## ZrGeSi2O8 (#10), biaxial ε∥ = -1%, (100) plane
LDA results
hole effective mass mh* harmonically averaged over directions: 1.601 m0

## Sr3ZnO4 (#221)
LDA results
heat of formation: -2.5 eV/atom

## Ti6NbN7 (#166), uniaxial strain ε = -0.75% along [0001]
GGA-PBE results
density of states within about 0.4 eV of the Fermi energy: 0.431 states/eV per atom
total energy per atom referenced to zero strain: 0.715 meV atom⁻¹
σ (uniaxial, tension positive): -2.872 GPa

## Mn2SbAs (P-6m2)
GGA-PBEsol results
heat of formation: -0.1 eV/atom

## TiSiC2 (#186), biaxial ε∥ = -1.5%, (0001) plane
LDA results
electron effective mass: 0.33 m0

## Sc2GeTe4 (#160)
rev-vdW-DF2 results
cell parameter a: 4.076 angstrom
c-axis lattice parameter: 42.16 angstrom
density ρ: 5.528 g cm⁻³
⟨dNN⟩: 2.852 angstrom
smallest first-neighbour distance of germanium: 2.789 angstrom
maximum first-shell Ge–neighbour separation r_max: 2.789 angstrom

## L12 Pt3Ga
LDA results
volume: 15 Å^3/atom
experiment: Pt3Ga (P4/mbm): volume 14.76 Å³/atom (diffraction)

## Sn6BiAs3 (R-3m)
PET-OMat-S (machine-learned potential) results
shear modulus (VRH average): 4.27 GPa
Young's modulus (Voigt–Reuss–Hill average): 12.29 GPa
elastic stiffness constant C11: 46.71 GPa
elastic stiffness constant C12: 37.47 GPa
elastic stiffness constant C13: 28.33 GPa
elastic stiffness constant C33: 34.32 GPa

## KLaHf2S6 (#123)
r²SCAN results
remark: without LO-TO splitting
top zone-centre optical mode: 446 cm⁻¹

## MoTaS3Se (#187), lattice parameters set to MoReS3Se values
PBE+D3(BJ) results
remark: doubtful
spin polarisation near the Fermi level: -2.20 %

## ordered CdSe0.5Te0.5 (#156)
GGA-PBE results
shear modulus (VRH average): 13.54 GPa
Young's modulus (Voigt–Reuss–Hill average): 36.42 GPa
elastic stiffness constant C11: 58.29 GPa
elastic stiffness constant C12: 32.08 GPa
elastic stiffness constant C13: 26.29 GPa

## Hf2NbTi5Si8 (#25), biaxial ε∥ = -1.2%, (010) plane
MACE-MPA-0 (machine-learned potential) results
volume: 15 Å^3/atom

## ZrSn3S8 (#166), uniaxial strain ε = -0.8% along [0001]
AM05 results
hole effective mass mh* harmonically averaged over directions: 1.042 m0

## BiNbSe4 (#187), biaxial ε∥ = -3.6%, (0001) plane
PBE+D3(BJ) results
volume: 23 Å^3/atom

## orthorhombic tridymite (SiO2) (C2221), -2.4% biaxial strain in the (001) plane
non-SCC DFTB (tight binding) results
volume: 13 Å^3/atom
experiment: unstrained SiO2 (C2221): volume 15.08 Å³/atom (diffraction)

## Ti6CN5 (#12), biaxial ε∥ = +2%, (100) plane
MACE-MPA-0 (machine-learned potential) results
volume: 10 Å^3/atom

## ordered SnS1.25Se0.75 (#8), biaxial ε∥ = -3%, (100) plane
LDA results
remark: doubtful: the gap is so narrow that the bands may be crossed or inverted
computed band gap: 0.0 eV
experiment: unstrained SnS1.25Se0.75 (alloy, P-3m1): optical gap 1.71 eV (300 K, piezoreflectance)

## SrNi3Cr4O12 (#204)
PBE+U results
heat of formation: -1.9 eV/atom

## ErCoSi3 (Cmmm)
GGA-PBE results
volume: 16 Å^3/atom

## ordered Sn0.5Ge0.5Pb3 (#38)
MACE-MPA-0 (machine-learned potential) results
remark: doubtful: it relaxed to a cell whose proportions differ from the given one's by over 8%
volume: 32 Å^3/atom

## Ga3AlP3As (#8), +3% biaxial strain parallel to (001), zero out-of-plane strain
HSE06@PBE results
computed band gap: 1.6 eV

## CrB-type HfAl (#63)
GGA-PBE results
density of states within about 0.2 eV of the Fermi energy: 0.557 states/eV per atom
average Fermi velocity: 4.946 10⁵ m/s

## alpha-Li3N
PET-OMat-S (machine-learned potential) results
volume: 11 Å^3/atom
experiment: volume 11.36 Å³/atom (diffraction)

## SnS2, 2D sheet, in-plane εxx = εyy = +4.5%
PET-MAD-S 1.6 (machine-learned potential) results
lowest optical phonon frequency at Γ (imaginary shown as negative): 183.7 cm⁻¹